Calculations on Al-site Sn (4-fold site) in Sr3Pd2Al9 (space group Immm, No. 71) (3.7% Sn) with r²SCAN (remark: doubtful: the cells may differ in a second way, such as a distortion that only some of them made, so their differences needn't come from the stated change) yield a lattice constant a of 4.442 Å, a lattice constant b of 10.54 Å, a mean distance from the doped site to its 4 nearest neighbours of 2.833 Å and a change in volume per atom of 1.872 %.
With HSE, we obtain for LaBiO2Te (space group I4mm, No. 107) a lattice constant a of 4.049 Å, a lattice constant c of 12.87 Å, a density of 7.986 g/cm³, a mean distance to the nearest neighbour of 2.561 Å and a shortest distance between two atoms of 2.315 Å.
Calculations on Hg-site Cd (site 2 of 5) in Hg5ZnS6 (space group P3m1, No. 156) (1 in 20) with r²SCAN yield a lattice constant a of 4.114 Å, a lattice constant c of 20.36 Å, a mean distance from the doped site to its 4 nearest neighbours of 2.533 Å and a change in volume per atom of -0.116 %.
Calculations on ZrAuIn (space group P63/mmc) with r²SCAN yield a lattice constant a of 4.816 Å and a lattice constant c of 6.107 Å.
Experiment gives Hf5Ge3 (P63/mcm) a = 7.938, c = 5.549 Å. Calculations on Hf5Ge3 (space group P6_3/mcm, No. 193) with r²SCAN yield a lattice constant a of 7.942 Å and a lattice constant c of 5.525 Å.
Calculations on Te-site Se (3-fold site) in Cr4VTe8 (space group P-3m1, No. 164) (1 in 16) with r²SCAN yield a lattice constant a of 7.864 Å, a lattice constant c of 6.240 Å, a mean distance from the doped site to its 3 nearest neighbours of 2.527 Å and a change in volume per atom of -0.854 %.
With HSE, we obtain for ordered In0.6Al0.4As0.2Sb0.8 (space group C2, No. 5) a lattice constant a of 14.01 Å, a lattice constant b of 6.297 Å, a lattice constant c of 9.937 Å, a density of 5.125 g/cm³, a mean distance to the nearest neighbour of 2.632 Å and a β of the conventional cell of 134.8 °.
With HSE, we obtain for SrGa2S2Se2 (space group Cccm, No. 66) a lattice constant a of 6.178 Å, a lattice constant b of 10.78 Å and a lattice constant c of 10.81 Å.
Calculations on Ge7S2SeTe4 (space group Cm, No. 8) with GGA-PBEsol yield a lattice constant a of 6.968 Å, a lattice constant b of 4.023 Å and a lattice constant c of 23.59 Å.
Calculations on TaMoFe4 (space group P-3m1, No. 164) with GGA-PBEsol (remark: doubtful) yield a lattice constant a of 4.660 Å, a lattice constant c of 7.687 Å, a density of 11.49 g/cm³, a mean distance to the nearest neighbour of 2.436 Å and a shortest distance between two atoms of 2.270 Å.
Calculations on Ag substituting for Au (site 1 of 3) in Ni3Au5 (space group Cmmm) (1 in 20) with r²SCAN yield a lattice constant a of 7.353 Å, a lattice constant b of 8.152 Å, a lattice constant c of 3.997 Å, a mean distance from the doped site to its 12 nearest neighbours of 2.801 Å and a change in volume per atom of -0.165 %.
With r²SCAN, we obtain for Sb-site P in SrYSb (space group I4/mmm, No. 139) (25% P) a lattice constant a of 4.763 Å, a lattice constant c of 17.02 Å, a mean distance from the doped site to its 9 nearest neighbours of 3.284 Å and a change in volume per atom of -4.205 %.
Calculations on Se-site Cl (site 3 of 3) in a sheet of ordered InSe0.75S0.25 (1 in 12) with r²SCAN yield a lattice constant a of 4.002 Å, a lattice constant b of 6.967 Å, a height between the outermost atoms of 5.396 Å, a mean distance from the doped site to its 3 nearest neighbours of 2.722 Å and a change in area per atom of 0.782 %.
Calculations on SrSiO3 (strontium metasilicate) (space group Pm-3m, No. 221) with GGA-PBEsol yield a lattice constant a of 3.652 Å.
With HSE, we obtain for RbTlS (space group P3m1) a lattice constant a of 4.361 Å, a lattice constant c of 6.426 Å, a density of 5.051 g/cm³, a mean distance to the nearest neighbour of 2.989 Å and a shortest distance between two atoms of 2.885 Å.
Calculations on Se-site S in ordered ZrSiTe0.5Se0.5 (space group P4mm, No. 99) (25% S) with r²SCAN yield a lattice constant a of 3.623 Å, a lattice constant c of 9.431 Å, a mean distance from the doped site to its 4 nearest neighbours of 2.680 Å and a change in volume per atom of -1.317 %.